First-principles data

- WMoSe2Te2 in P-6m2: GGA-PBE CBM effective mass 0.69 m_e
- ScYN2 in P2/m: PET-OMAD-S (machine-learned potential) compression modulus 177 GPa
- Bi2LaLi in P4/nmm, +1.5% uniaxial strain along [110], other dimensions held: r²SCAN uniaxial stress (+ tensile, − compressive) 1.660 GPa
- MoSeTe3W in P3m1, at 1 GPa: GGA-PBEsol calculated bandgap 0.5 eV
- Br6Cu2Re, nanosheet: r²SCAN net spin moment 0.3 μB per atom
- GeP, nanosheet, +1.5% biaxial strain in its plane: r²SCAN+D3(BJ) electron affinity χ 4.0 eV
- ordered Cd0.5Hg0.5Te in P3m1, at 2 GPa: MACE-MPA-0+D3(BJ) (machine-learned potential) lowest zone-center optical phonon frequency (negative if imaginary) 18.00 cm^-1
- ordered Ge0.75Si0.25 in P3m1, -0.5% uniaxial strain along [0001]: HSE06 calculated minimum direct band gap 0.581 eV
- Bi4Cd2GaTa in Pmm2: r²SCAN volume per atom 35 Å³ per atom
- AgCd in P-6m2: GGA-PBE length of lattice vector a 3.082 Å, c 4.763 Å, mass density 9.338 g cm⁻³, mean nearest-neighbor separation 2.973 Å
- GeSiSn in P-3m1, -1.5% uniaxial strain along [11-20]: GGA-PBEsol electronic density of states near the Fermi level (within about 0.2 eV) 0.061 states/eV per atom
- Cd2O7V2 in C2/m, -1.2% biaxial strain in the (001) plane: r²SCAN length of lattice vector a 6.974 Å, unit-cell parameter b 8.954 Å, c 5.068 Å, mass density 4.713 g cm⁻³, mean nearest-neighbor separation 1.807 Å, minimum distance from O to its nearest neighbors 1.703 Å; vs experimental value: Cd2O7V2 (C2/m): a = 7.088, b = 9.091, c = 4.963 Å (on the paper's own axes)
- hexagonal close-packed Zr: rSCAN electronic density of states near the Fermi level (within about 0.2 eV) 0.854 states/eV per atom, ⟨vF⟩ 3.760 10⁵ m/s
- C, nanosheet: LDA lowest zone-center optical phonon frequency (negative if imaginary) 893.8 cm^-1
- rock salt ClCs in Fm-3m: GW (G0W0 from PBE) calculated minimum direct band gap 7.656 eV; vs experimental value: ClCs (Pm-3m): band gap 8.3 eV
- NbP in P-6m2, -0.75% biaxial strain in the (0001) plane: GGA-PBEsol length of lattice vector a 3.266 Å, c 3.339 Å, mass density 6.668 g cm⁻³, mean nearest-neighbor separation 2.519 Å, minimum distance from P to its nearest neighbors 2.519 Å, largest P–ligand distance in the first coordination shell 2.519 Å; vs experimental value: unstrained NbP (tetragonal, I41md): density 6.5 g/cm³ (298 K)
- AlO3Sc in R3c: HSE06 calculated minimum direct band gap 6.850 eV
- Ni in Fm-3m: revPBE electronic density of states near the Fermi level (within about 0.2 eV) 1.730 states/eV per atom, ⟨vF⟩ 2.791 10⁵ m/s, near-EF spin polarization -79.91 %, maximum spin magnetic moment on a single atom 0.673 Bohr magnetons; vs experimental value: ordered moment 0.6 μB (fcc, for Ni, 0 K, neutron diffraction)
- C2HfSi in R3m: mBJ (remark: doubtful) harmonic average of the effective mass of holes over crystal directions 1.285 m_e
- AsB6N3P2 in Cm: GFN1-xTB (tight binding) volume per atom 9 Å³ per atom
- Cd6Se5Te in R3: PET-OMAD-S (machine-learned potential) volume per atom 29 Å³ per atom
- Li3Co2ZnO6 in C2/m: GGA-PBEsol volume per atom 8 Å³ per atom
- WS2, sheet, +1% uniaxial strain along a shortest lattice vector: optB88-vdW VBM depth below vacuum 6.0 eV
- AgAl6Eu2Si4 in R-3m: PBE+U net spin moment 0.0 μB per atom
- ordered Sn0.25Ge0.75 in P-3m1, +1.6% biaxial strain in the (0001) plane, other dimensions held: GGA-PBEsol mean nearest-neighbor separation 2.519 Å, minimum distance from Ge to its nearest neighbors 2.472 Å, largest Ge–ligand distance in the first coordination shell 2.619 Å
- ScBN2 in R3m: PET-MAD-S 1.6 (machine-learned potential) lowest zone-center optical phonon frequency (negative if imaginary) 55.05 cm^-1
- AlAsInP in Pmm2, +1.5% biaxial strain in the (001) plane: PET-OMat-S (machine-learned potential) volume per atom 25 Å³ per atom
- AlKTe2 in I4/mcm, +2% biaxial strain in the (001) plane: GW (G0W0 from PBE) calculated minimum direct band gap 2.899 eV
- Mo3N6WZr2 in P3m1: GGA-PBEsol electronic density of states near the Fermi level (within about 0.4 eV) 0.374 states/eV per atom
- Nb2O9Pb3Sr in P-3m1: r²SCAN+rVV10 (remark: doubtful) harmonic average of the effective mass of holes over crystal directions 0.639 m_e
- ZrNbN2 in P-6m2, -1% biaxial strain in the (0001) plane: GGA-PBEsol electronic density of states near the Fermi level (within about 0.2 eV) 0.344 states/eV per atom, ⟨vF⟩ 4.488 10⁵ m/s, strain energy Es 4.617 meV per atom, mean in-plane stress (negative in compression) -6.650 GPa
- Mg3Zr in Pm-3m: GGA-PBE (remark: doubtful) volume per atom 22 Å³ per atom